[DFT (PBEsol)] ordered Ba0.5Sr0.5VO3 (P-6m2, No. 187), spins alternating (0001) planes (remark: doubtful: the cell may not be fully relaxed): volume per atom = 12.8 Å³ per atom
[rigid-ion Morse (force field)] ilmenite-type ZnSnO3 (R-3), at 4.5 GPa: volume per atom = 10.9 Å³ per atom
[DFT (PBE)] SrMgBr4 (P4/mmm, No. 123): reciprocal of the direction-averaged inverse hole effective mass = 0.833 m_e
[DFT (PBEsol)] BaMgMoWO8 (I-4, No. 82): effective mass of electrons = 1.58 m_e
[PET-MAD-S 1.6 (machine-learned potential)] Cd3Cu5 (Pmm2, No. 25): bulk modulus B_0 = 97 GPa
[DFT (PBEsol)] NiAg3In8 (C2, No. 5) (remark: doubtful): density of electronic states g(E) within roughly 0.4 eV on either side of the Fermi level = 0.373 states/eV per atom
[rigid-ion Morse (force field)] SrCaCo2O4 (I4/mmm), -0.75% biaxial strain in the (110) plane (remark: doubtful: it relaxed to a cell whose proportions differ from the given one's by over 8%): volume per atom = 13.0 Å³ per atom
[MACE-MPA-0 (machine-learned potential)] rhombohedral GeSe (R3m, No. 160): volume per atom = 23.5 Å³ per atom [lab value: GeSe (Pnma): volume = 22.57 Å³/atom (diffraction)]
[DFT (r2SCAN)] Y3TlZnP4 (P-43m), at 2 GPa: computed electronic band gap = 1.05 eV
[PBE+D3(BJ)] ordered Mo0.75W0.25S2 (Pmm2, No. 25), +0.8% biaxial strain in the (010) plane: volume per atom = 17.5 Å³ per atom
[DFT (PBE)] ordered InAs0.25P0.25Sb0.5 (Pm, No. 6): volume per atom = 32.0 Å³ per atom
[PBE+D3] Cu2O (Pn-3m, No. 224) (remark: without LO-TO splitting): highest optical phonon frequency at Γ = 630 1/cm [lab value: highest zone-centre phonon = 605 cm⁻¹ (cuprite, single crystal, infrared reflectance with Kramers-Kronig transformation)]
[DFT (PBE)] Cu3PdN (Pm-3m, No. 221): volume per atom = 11.8 Å³ per atom
[MACE-MPA-0 (machine-learned potential)] Ga2Al4PAs5 (P3m1, No. 156): polycrystalline shear modulus in the Voigt-Reuss-Hill approximation = 34.38 GPa, polycrystalline Young's modulus (Hill) = 90.13 GPa, elastic constant C11 = 128.4 GPa, elastic constant C12 = 61.62 GPa, elastic constant C13 = 45.38 GPa, elastic constant C33 = 153.8 GPa
[DFT (PBEsol)] CoIrPAs (Pmm2, No. 25): density of electronic states g(E) within roughly 0.2 eV on either side of the Fermi level = 0.593 states/eV per atom
[DFT (PBEsol)] Na2Li2OI2 (I4/mmm, No. 139): a = 4.666 Å, cell parameter along the c axis = 13.92 Å, calculated density = 3.612 g/cm3, average nearest-neighbor distance ⟨d_NN⟩ = 2.281 Å